- monoclinic Hf$_{5}$N$_{6}$Zr (P2/m), +3.38% shear strain between [010] and [001]: PBE electronic DOS in a window of about ±0.4 eV centered on the Fermi energy 0.292 states/eV per atom, strain energy per atom 8.010 meV atom⁻¹, shearing stress (τ) 6.566 GPa
- trigonal AsGaInP (P3m1), +2.4% biaxial strain in the (0001) plane: r2SCAN strain energy per atom 11.71 meV atom⁻¹, average of the two in-plane principal stresses (tension taken as positive) 3.169 GPa
- orthorhombic CHf$_{3}$P$_{3}$Zr (Amm2): PET-OMAD-S (machine-learned potential) mean atomic volume 16.2 Å³ per atom
- orthorhombic CuF$_{4}$Ni (Cmmm): PBE enthalpy of formation -1.56 eV/atom
- monoclinic O$_{5}$Ta$_{2}$ (Cm), +4.5% shear strain between [100] and [010]: HSE06 theoretical smallest valence-to-conduction band gap at the same k-point 4.632 eV; vs measured: unstrained O5Ta2 (Amm2): band gap = 4.0 eV (powder, diffuse reflectance)
- hexagonal La2O3 (P-3m1), +3% biaxial strain in the (0001) plane, other dimensions held: r2SCAN strain energy per atom 28.73 meV atom⁻¹, average of the two in-plane principal stresses (tension taken as positive) 8.643 GPa
- trigonal Ge$_{2}$SiSn (P3m1), +1.2% uniaxial strain along [11-20]: r2SCAN wavenumber of the lowest-lying optical phonon at the Brillouin zone centre (negative if imaginary) 44.39 cm⁻¹
- rhombohedral Br$_{3}$KNa (R$\bar{3}$c): PBE crystal density 2.989 g cm⁻³, mean NN distance 2.999 Å, a-axis lattice constant 8.399 Å, c 16.46 Å, average distance from the Na site to its 6 nearest neighbors 2.902 Å